Computed values

SiTi (space group Fm-3m), -0.5% (001) biaxial strain by PET-MAD-S 1.6 (machine-learned potential) => V/N 16.0 Å³/atom
MgSnO2 (space group P4mm), at 6 GPa by MACE-MPA-0+D3(BJ) (machine-learned potential) => V/N 15.3 Å³/atom
WTiS3Te (space group P3m1) by PBE+D3(BJ) => V/N 19.5 Å³/atom
cubic perovskite LiWO3 (space group Pm-3m) by DFT-PBE => V/N 11.6 Å³/atom
InAlAsSb (space group R3m), [0001] axis strained uniaxially by -1% by DFT (r2SCAN) => V/N 28.7 Å³/atom
In5AlSb6 (space group Cm), [010] axis strained uniaxially by +1.5% by DFT-PBE => V/N 35.6 Å³/atom
Ba3SrSn4O12 (space group Pmm2), [100] axis strained uniaxially by +1.2% by rigid-ion Morse (force field) (remark: doubtful) => V/N 14.0 Å³/atom
zinc aluminate spinel (space group Fd-3m), -1.2% (001) biaxial strain by SevenNet-0 (machine-learned potential) => V/N 9.7 Å³/atom [measured: unstrained ZnAl2O4 (Fd-3m): volume = 9.46 Å³/atom (diffraction)]
SnTiO2Se (space group Pmm2), under 20 GPa by DFT-PBEsol => V/N 13.7 Å³/atom
CoNiIn2 (space group P4/mmm), -2.4% biaxial strain in the (001) plane by DFT (LDA) => V/N 14.2 Å³/atom
lithium hafnate (Li2HfO3) (space group C2/m), +2% (001) biaxial strain by PET-OMAD-S (machine-learned potential) => V/N 10.8 Å³/atom
Mg3Ir (space group P63/mmc) by PET-OMat-S (machine-learned potential) => V/N 18.8 Å³/atom [measured: volume = 18.43 Å³/atom (diffraction)]